First-principles data

crystal  symmetry  case  lab value  method  volume [Å³/atom]
tungsten aluminum carbide W2AlC  P63/mmc  -  -  PET-MAD-S 1.6 (machine-learned potential)  13.2
CoSn2 intermetallic  I4/mcm  (100) plane strained biaxially by -0.8%  unstrained CoSn2 (I4/mcm): volume = 18.42 Å³/atom (diffraction)  r2SCAN meta-GGA  17.8
C2H5N7O4  P21/c  at a pressure of 0.5 GPa  C2H5N7O4 (P21/c) at ambient pressure: volume = 9.37 Å³/atom (153 K, diffraction)  r2SCAN+rVV10  8.8
yttrium zirconium oxide Y3ZrO  Pm-3m  -  -  HSE06 hybrid DFT  22.7
Mn6Si3Ge  R3m  at 12 GPa  -  MACE-MPA-0 (machine-learned potential)  11.9
Cs2SnCl2At2  I4/mmm  at 2 GPa  -  HSE06 hybrid DFT  40.2
ZrHf4Co  P4/mmm  -  -  r2SCAN meta-GGA  20.0
In2Ga2P3As  P3m1  -  -  GFN1-xTB (tight binding)  24.3
Cs2SeO3  P321  -  -  PET-OMAD-S (machine-learned potential)  24.4
SnPb2Se3  P-3m1  -  -  DFT-LDA  26.6
AgCuCoSn intermetallic  Pmmm  -  -  optB88-vdW  15.5
BiSn2SbSe5  Cmc21  -  -  PET-OMat-S (machine-learned potential)  31.1